Task: estimate the DFT (PBE) result for Mg₂PBr in P6̄m2 (shear strain of +1.5% between the [11̄00] and [112̄0] directions).
Answer: calculated electronic band gap 0.84 eV

Task: estimate the HSE06+D3(BJ) result for GeSi₅N₈ in Pm.
Answer: calculated electronic band gap 5.66 eV

Task: estimate the WC result for hexagonal Na₂CO₃.
Answer: calculated electronic band gap 3.24 eV

Task: estimate the DFT (PBEsol) result for Hf2ZrTiO8 in Amm2.
Answer: calculated electronic band gap 2.74 eV

Q: What does HSE03 give for MgZnHf2O6 in R3?
A: The calculated electronic band gap is 5.78 eV.

Task: estimate the HSE06 hybrid DFT result for SnWMoSe₆ in P3m1.
Answer: calculated electronic band gap 0.00 eV

Task: estimate the HSE06 hybrid DFT result for Mg2AsCl in R3m (+1.5% biaxial strain in the (0001) plane).
Answer: calculated electronic band gap 0.67 eV

Task: estimate the DFT (PBEsol) result for RuFe₃Pb₄ in R3.
Answer: calculated electronic band gap 0.00 eV

Task: estimate the GW (G₀W₀@PBE) result for In₂GaAlS₆ in R3 (pressure: 4 GPa).
Answer: calculated electronic band gap 1.84 eV

Q: What does HSE06@PBE give for Y₂TaNbO₈ in C222 (pressure: 3 GPa)?
A: The calculated electronic band gap is 4.06 eV.

Task: estimate the DFT (PBEsol) result for TiNbRuAl in F-43m (at 2.5 GPa).
Answer: calculated electronic band gap 0.00 eV

Task: estimate the DFT (PBEsol) result for Tl₂RbBiI₆ in Fm3̄m (in the Cs₂RbBiI₆ lattice).
Answer: calculated electronic band gap 2.45 eV

Task: estimate the HSE06 hybrid DFT result for a sheet of W2S3Se (-2% biaxial strain in its plane).
Answer: calculated electronic band gap 2.38 eV

Task: estimate the HSE06@PBE result for Ge3SiO8 in R-3 (+2.4% biaxial strain in the (0001) plane, other dimensions held).
Answer: calculated electronic band gap 2.64 eV

Q: What does HSE06@PBE give for cubic perovskite PbSnO3 in Pm-3m (+2% uniaxial strain along [001])?
A: The calculated electronic band gap is 2.91 eV.
In experiments on unstrained PbSnO3 (Fd-3m), the band gap is 2.8 eV (powder, UV-vis diffuse reflectance).

Task: estimate the HSE06@PBE result for Cs2Ge2Cl3I3 in P-4m2.
Answer: calculated electronic band gap 1.40 eV

Q: What does r2SCAN meta-GGA give for AgInOS in P3m1?
A: The calculated electronic band gap is 0.00 eV.

Q: What does DFT-LDA give for Ni2ZnTi in Fm-3m?
A: The calculated electronic band gap is 0.00 eV.

Q: What does DFT (PBEsol) give for Hf₄CSb₄ in I4/mmm?
A: The calculated electronic band gap is 0.00 eV.

Q: What does r2SCAN meta-GGA give for rock-salt MgS (+3% biaxial strain in (001), no Poisson relaxation)?
A: The calculated electronic band gap is 3.24 eV.

Q: What does DFT (PBEsol) give for TiTaC₂ in Fd3̄m?
A: The calculated electronic band gap is 0.00 eV.

Task: estimate the PBE+D3(BJ) result for Li₄CaN₂ in I4₁/amd (in the Li₄SrN₂ lattice).
Answer: calculated electronic band gap 1.11 eV

Task: estimate the SCAN result for NbAs in I41md (+2% biaxial strain in the (110) plane, other dimensions held).
Answer: calculated electronic band gap 0.00 eV
In experiments on unstrained NbAs (I41md), the band gap is 0 eV (a metal, no gap).

Q: What does HSE06 hybrid DFT give for an ultrathin sheet of V₂MoO₈ (+1% uniaxial strain along the shortest lattice vector)?
A: The calculated electronic band gap is 2.49 eV.